Calculated properties

GdNi2Al5 [C2/m]
functional: SevenNet-l3i5 (machine-learned potential)
volume: 16.5 Å³ per atom

Ce2N2Se [P-3m1]
functional: DFT-r2SCAN
volume: 18.7 Å³ per atom

Mo2AsP [Pmc21]
functional: MACE-MPA-0 (machine-learned potential)
volume: 15.3 Å³ per atom

Sn6Si3Ge [Cm]
functional: DFT-r2SCAN
volume: 28.7 Å³ per atom

InAl2B2As5 [Cm]
functional: DFT-r2SCAN
volume: 19.8 Å³ per atom

monoclinic AlNbO4
functional: DFT-PBEsol
volume: 11.8 Å³ per atom

SnGe2SiSe8 [P2]
functional: MS1
volume: 30.4 Å³ per atom

Au [R-3m]
functional: optPBE-vdW
volume: 18.3 Å³ per atom
observed: Au (Fm-3m): volume 16.88 Å³/atom (293 K, diffraction)

Sc2Ta3C4 [C2/m]
functional: DFT-PBEsol
volume: 12.5 Å³ per atom

K2HSBr [P2_1/m]
functional: DFT-r2SCAN
volume: 28.4 Å³ per atom

CaHf4Zn5 [P4/mmm]
functional: DFT-r2SCAN
volume: 18.7 Å³ per atom

Zr3S3Se2Te [Cm]
functional: rev-vdW-DF2
volume: 25.0 Å³ per atom

Nb6Ag3Hg [Amm2]
functional: DFT-HSE06
volume: 17.9 Å³ per atom

Rb2VF2Br4 [I4/mmm]
functional: DFT-r2SCAN
volume: 29.6 Å³ per atom

NbPt3Al2 [P4/mmm]
functional: MACE-MPA-0 (machine-learned potential)
volume: 15.0 Å³ per atom

HgZn4S3Te2 [Cm]
functional: DFT-PBEsol
volume: 23.5 Å³ per atom

MnCuIn2 [P4/mmm]
functional: BEEF-vdW
volume: 18.2 Å³ per atom

La2MoSTe4 [Pm]
functional: rev-vdW-DF2
volume: 28.9 Å³ per atom

Sr4ZnIn [P4/mmm]
functional: DFT-r2SCAN
volume: 39.1 Å³ per atom

Ni5PtAl2 [I4/mmm]
functional: PET-OMat-S (machine-learned potential)
volume: 12.0 Å³ per atom

LiScTiRuO6 [P2_1]
functional: DFT-PBEsol
volume: 10.0 Å³ per atom

CsZn2BO3Cl2 [R32]
functional: SevenNet-l3i5 (machine-learned potential)
volume: 24.3 Å³ per atom

Ag3PtAu4Al8 [P1]
functional: DFT-r2SCAN
volume: 16.9 Å³ per atom

NaBaSrO6At [F-43m]
functional: DFT-HSE06
volume: 14.8 Å³ per atom

MgSnPb3Se5 [Cm]
functional: SevenNet-l3i5 (machine-learned potential)
volume: 27.9 Å³ per atom

Ga2SbAs [Cm]
functional: DFT-PBEsol
volume: 25.5 Å³ per atom

CuAg3TiTe4 [I222]
functional: PET-OMat-S (machine-learned potential)
volume: 28.6 Å³ per atom

Y3Sb2S [P-3m1]
functional: PET-OMat-S (machine-learned potential)
volume: 26.8 Å³ per atom

BaNiSn [P2_13]
functional: DFT-r2SCAN
volume: 27.8 Å³ per atom

Ti5Ta [P-62m]
functional: PET-OMat-S (machine-learned potential)
volume: 17.4 Å³ per atom

TiMo2Si3Ge3 [C2]
functional: DFT-r2SCAN
volume: 14.4 Å³ per atom

HgS [Pmmn]
functional: PET-OMat-S (machine-learned potential)
volume: 29.7 Å³ per atom
observed: HgS (F-43m): volume 25.05 Å³/atom (diffraction)